formula; symmetry; case; observed; method; calculated band gap [eV]
WMoSe4; Pmma; sheet, 2 layers; Mo0.5W0.5Se2 (monolayer, P63/mmc): optical gap = 1.57 eV (monolayer, 300 K, photoluminescence); HSE06@PBE; 1.64